First-principles data

Q: What does PW91 give for Ge3Si5 (C2/c, #15)?
A: The computed smallest valence-to-conduction band gap at the same k-point is 0.740 eV.

Task: estimate the GGA-PBEsol result for HgZn3S4 (P-4m2, #115) (ε_biax = +2.4% in the (001) plane).
Answer: computed smallest valence-to-conduction band gap at the same k-point 1.111 eV

Q: What does PBE0 give for CaV2O6 (C2/m)?
A: The computed smallest valence-to-conduction band gap at the same k-point is 5.192 eV.

Task: estimate the HSE06@PBE result for β-tridymite silicon dioxide (P6_3/mmc, #194) (under uniaxial strain of -0.8% in the [0001] direction).
Answer: computed smallest valence-to-conduction band gap at the same k-point 7.181 eV
Measurements on unstrained SiO2 (P42/mnm) find an optical gap of 8.75 eV (single crystal, 290 K, optical absorption threshold).

Task: estimate the HSE06@PBE result for CaMgAsI (Pmm2) (+3% biaxial strain in the (001) plane).
Answer: computed smallest valence-to-conduction band gap at the same k-point 2.062 eV

Task: estimate the revTPSS result for WMoS3Se (P3m1, #156).
Answer: computed smallest valence-to-conduction band gap at the same k-point 1.146 eV

Task: estimate the PBE0 result for PbZrO3 (Pm-3m) (on the lattice of PbTiO3).
Answer: computed smallest valence-to-conduction band gap at the same k-point 4.144 eV

Task: estimate the revPBE+D3(BJ) result for InAlPAs (Pmm2, #25) (ε_biax = -3% in the (001) plane).
Answer: computed smallest valence-to-conduction band gap at the same k-point 0.971 eV